First-principles data

r²SCAN gives LuSF in Cmcm, orthorhombic a mean electronic relative permittivity of 5.356 and a long-wavelength refractive index (mean over directions) of 2.314. EV93 gives FrRbTiCl$_{6}$ in F$\bar{4}$3m, cubic (constrained to the FrCsTiCl$_{6}$ lattice) a mean electronic relative permittivity of 2.879, a long-wavelength refractive index (mean over directions) of 1.697 and a birefringence (extraordinary less ordinary index) of 0.000. GGA-PBEsol predicts that Sr$_{2}$ZrPbO$_{6}$ in P2$_{1}$/c, monoclinic has a mean electronic relative permittivity of 5.106 and a long-wavelength refractive index (mean over directions) of 2.260. GGA-PBEsol gives Li$_{2}$GeI$_{4}$ in C2/m, monoclinic (constrained to the Li$_{2}$SnI$_{4}$ lattice) a mean electronic relative permittivity of 5.042 and a long-wavelength refractive index (mean over directions) of 2.245. GGA-PBEsol predicts that B3 beryllium selenide has a mean electronic relative permittivity of 6.113, a long-wavelength refractive index (mean over directions) of 2.472 and a birefringence (extraordinary less ordinary index) of 0.000. When BeSe (F-43m) is measured, the electronic permittivity is 6.1. GGA-PBEsol gives Sr$_{2}$ZnNAs in P2$_{1}$/m, monoclinic (remark: doubtful) a mean electronic relative permittivity of 8.991, a mean lattice thermal conductivity at 300 K of 3.346 W/(m K), a mean lattice thermal conductivity at 300 K with a single isotope of each element of 3.370 W/(m K) and a long-wavelength refractive index (mean over directions) of 2.998. r²SCAN gives Rb$_{4}$BeP$_{2}$ in R$\bar{3}$m, rhombohedral a mean electronic relative permittivity of 4.051 and a long-wavelength refractive index (mean over directions) of 2.013. r2SCAN+D3(BJ) predicts that SiGeN2 in Pmn21 has a mean electronic relative permittivity of 5.208 and a long-wavelength refractive index (mean over directions) of 2.282. r2SCAN+D3(BJ)-ATM gives zinc sulphide in R3m, rhombohedral (constrained to the ZnSe lattice) a mean electronic relative permittivity of 5.473, a long-wavelength refractive index (mean over directions) of 2.339 and a birefringence (extraordinary less ordinary index) of 0.013. In experiments on unstrained ZnS (F-43m), the refractive index is 2.37 (at 589 nm). In experiments on unstrained ZnS (wurtzite, P63mc), the size of the birefringence is 0.02. In experiments on unstrained ZnS (zincblende, F-43m), the electronic permittivity is 5.14. GGA-PBEsol predicts that Zn5STe4 in Imm2 (remark: doubtful) has a mean electronic relative permittivity of 8.671, a mean lattice thermal conductivity at 300 K of 8.362 W/(m K), a mean lattice thermal conductivity at 300 K with a single isotope of each element of 8.600 W/(m K) and a long-wavelength refractive index (mean over directions) of 2.945. r²SCAN predicts that Ba3SrI4Br4 in Pm has a mean electronic relative permittivity of 3.807 and a long-wavelength refractive index (mean over directions) of 1.951. GAM predicts that scandium vanadate in Cmcm, orthorhombic has a mean electronic relative permittivity of 4.447 and a long-wavelength refractive index (mean over directions) of 2.109. GGA-PBEsol gives YScInN$_{3}$ in P2/m, monoclinic (remark: doubtful) a mean electronic relative permittivity of 9.518 and a long-wavelength refractive index (mean over directions) of 3.085. SOGGA11 gives chalcopyrite silver aluminium selenide a mean electronic relative permittivity of 6.854 and a long-wavelength refractive index (mean over directions) of 2.618. When it is measured, the refractive index is 2.47 (chalcopyrite). GGA-PBEsol predicts that Fr2BaPbF6 in R3 has a mean electronic relative permittivity of 2.678, a long-wavelength refractive index (mean over directions) of 1.637 and a birefringence (extraordinary less ordinary index) of -0.006. r²SCAN predicts that Ga$_{4}$Se$_{2}$Te$_{3}$S in P1, triclinic (remark: doubtful) has a mean electronic relative permittivity of 7.683 and a long-wavelength refractive index (mean over directions) of 2.772.